DFT-PBEsol gives NiFeMn2 (P4mm) (remark: doubtful) a D(E) averaged from about 0.2 eV below to about 0.2 eV above EF of 1.146 states/eV per atom, an average vF of 2.915 10⁵ m/s, a spin polarisation in the vicinity of the Fermi level of 20.58 % and a largest atomic spin magnetic moment of 1.760 μB.
DFT (LDA) predicts that OsO3 (Pm-3m) (remark: doubtful) has a D(E) averaged from about 0.2 eV below to about 0.2 eV above EF of 0.353 states/eV per atom.
LDA (VWN) predicts that a nanosheet of Hf2Se3Te (remark: doubtful) has a D(E) averaged from about 0.2 eV below to about 0.2 eV above EF of 0.129 states/eV per atom.
DFT (r2SCAN) gives Pt2Ni2SiGe3 (Pm) (+1% uniaxial strain along [001]) a D(E) averaged from about 0.2 eV below to about 0.2 eV above EF of 0.360 states/eV per atom, an E_strained − E_unstrained of 0.660 meV atom⁻¹ and a uniaxial stress σ (positive in tension) of 1.373 GPa.
DFT (LDA) predicts that D022-Ga3Ti (I4/mmm) (on the lattice of TiAl3) has a D(E) averaged from about 0.2 eV below to about 0.2 eV above EF of 0.387 states/eV per atom and an average vF of 5.143 10⁵ m/s.
As measured, unstrained RuSrO3 (perovskite, Pnma) has an ordered moment of 1.4 μB (for Ru, neutron diffraction). DFT-PBEsol predicts that tetragonal perovskite RuSrO3 (I4/mcm) (+2.4% uniaxial strain along [100]) has a D(E) averaged from about 0.2 eV below to about 0.2 eV above EF of 0.584 states/eV per atom, a spin polarisation in the vicinity of the Fermi level of -19.77 %, a largest atomic spin magnetic moment of 1.059 μB, an E_strained − E_unstrained of 3.836 meV atom⁻¹ and a uniaxial stress σ (positive in tension) of 4.362 GPa.
AM05 predicts that Ga2MgLiGe2 (P3m1) (+6.75% shear strain between [0001] and [1-100]) has a D(E) averaged from about 0.2 eV below to about 0.2 eV above EF of 0.294 states/eV per atom, an E_strained − E_unstrained of 7.389 meV atom⁻¹ and a σ_shear of 1.922 GPa.
PBE+D3(BJ) predicts that Cu3MgS4 (P4mm) (at 8 GPa) has a D(E) averaged from about 0.2 eV below to about 0.2 eV above EF of 0.330 states/eV per atom.
DFT-PBEsol predicts that AlAg2Ir2As (P4mm) (remark: doubtful) has a D(E) averaged from about 0.2 eV below to about 0.2 eV above EF of 0.196 states/eV per atom.
PW91 predicts that Sn3Si5 (P3m1) has a D(E) averaged from about 0.2 eV below to about 0.2 eV above EF of 0.069 states/eV per atom.
DFT (r2SCAN) gives HfVCN (P4/mmm) a D(E) averaged from about 0.2 eV below to about 0.2 eV above EF of 0.402 states/eV per atom, an average vF of 4.311 10⁵ m/s and a spin polarisation in the vicinity of the Fermi level of 59.79 %.
DFT (r2SCAN) predicts that Ta3Ge4Si2 (C2) (+0.75% shear strain between [010] and [001]) has a D(E) averaged from about 0.2 eV below to about 0.2 eV above EF of 0.360 states/eV per atom, an E_strained − E_unstrained of 0.341 meV atom⁻¹ and a σ_shear of 0.949 GPa.
DFT (LDA) gives MnFe2Ni3 (P2/m) (-2.25% biaxial strain in the (001) plane) a D(E) averaged from about 0.2 eV below to about 0.2 eV above EF of 1.235 states/eV per atom, a spin polarisation in the vicinity of the Fermi level of 17.56 % and a largest atomic spin magnetic moment of 2.166 μB.
DFT-PBEsol gives InAuO2 (R-3m) (-2% uniaxial strain along [11-20]) a D(E) averaged from about 0.2 eV below to about 0.2 eV above EF of 0.156 states/eV per atom, an average vF of 2.041 10⁵ m/s, an E_strained − E_unstrained of 2.469 meV atom⁻¹ and a uniaxial stress σ (positive in tension) of -2.491 GPa.
Experiment gives ScFeGe (P-62m) an ordered moment of 0.53 μB (for Fe, at 4 K, by neutron diffraction, on a single crystal). PW91 predicts that ScFeGe (P-62m) has a D(E) averaged from about 0.2 eV below to about 0.2 eV above EF of 1.054 states/eV per atom, a spin polarisation in the vicinity of the Fermi level of -52.30 % and a largest atomic spin magnetic moment of 1.606 μB.
DFT-PBE predicts that hcp Ti has a D(E) averaged from about 0.2 eV below to about 0.2 eV above EF of 1.101 states/eV per atom and an average vF of 2.510 10⁵ m/s.
Experiment gives Ag (Fm-3m) a shear modulus of 27 GPa (isotropic), a Young's modulus of 75.8 GPa (fcc), a C11 of 119 GPa (single crystal) and a C12 of 93 GPa (single crystal, 300 K). revPBE gives fcc Ag a D(E) averaged from about 0.2 eV below to about 0.2 eV above EF of 0.281 states/eV per atom, an average vF of 13.79 10⁵ m/s, an arithmetic mean of the Voigt and Reuss shear moduli of 24.69 GPa, a VRH Young's modulus of 67.07 GPa, a single-crystal elastic constant C11 of 96.50 GPa and a single-crystal elastic constant C12 of 69.78 GPa.
DFT-PBEsol gives NbO2 (I41/amd) (-1.5% biaxial strain in the (110) plane) a D(E) averaged from about 0.2 eV below to about 0.2 eV above EF of 0.238 states/eV per atom, an E_strained − E_unstrained of 4.910 meV atom⁻¹ and a ⟨σ∥⟩ (tension positive) of -4.220 GPa.
DFT (r2SCAN) gives LiZnSb (P4/nmm) (+1.5% biaxial strain in the (100) plane, other dimensions held) (remark: doubtful) a D(E) averaged from about 0.2 eV below to about 0.2 eV above EF of 0.047 states/eV per atom.
revPBE gives MnP-type PtSi (+2% uniaxial strain along [001]) a D(E) averaged from about 0.2 eV below to about 0.2 eV above EF of 0.268 states/eV per atom, an E_strained − E_unstrained of 3.493 meV atom⁻¹ and a uniaxial stress σ (positive in tension) of 3.252 GPa.
DFT (LDA) gives Sn2TiZr (Pmn21) (-0.75% biaxial strain in the (010) plane) a D(E) averaged from about 0.2 eV below to about 0.2 eV above EF of 0.360 states/eV per atom, an E_strained − E_unstrained of 1.081 meV atom⁻¹ and a ⟨σ∥⟩ (tension positive) of -1.079 GPa.
DFT-PBE predicts that InPb2N (P63/mmc) (on the lattice of InSn2N) (remark: doubtful) has a D(E) averaged from about 0.2 eV below to about 0.2 eV above EF of 0.359 states/eV per atom.
DFT (r2SCAN) gives WVC2 (Pmm2) (-4.5% biaxial strain in the (001) plane) a D(E) averaged from about 0.2 eV below to about 0.2 eV above EF of 0.591 states/eV per atom, an average vF of 3.430 10⁵ m/s, an E_strained − E_unstrained of 104.8 meV atom⁻¹ and a ⟨σ∥⟩ (tension positive) of -40.81 GPa.
DFT (LDA) gives 1T-NiTe2 (P-3m1) a D(E) averaged from about 0.2 eV below to about 0.2 eV above EF of 0.562 states/eV per atom.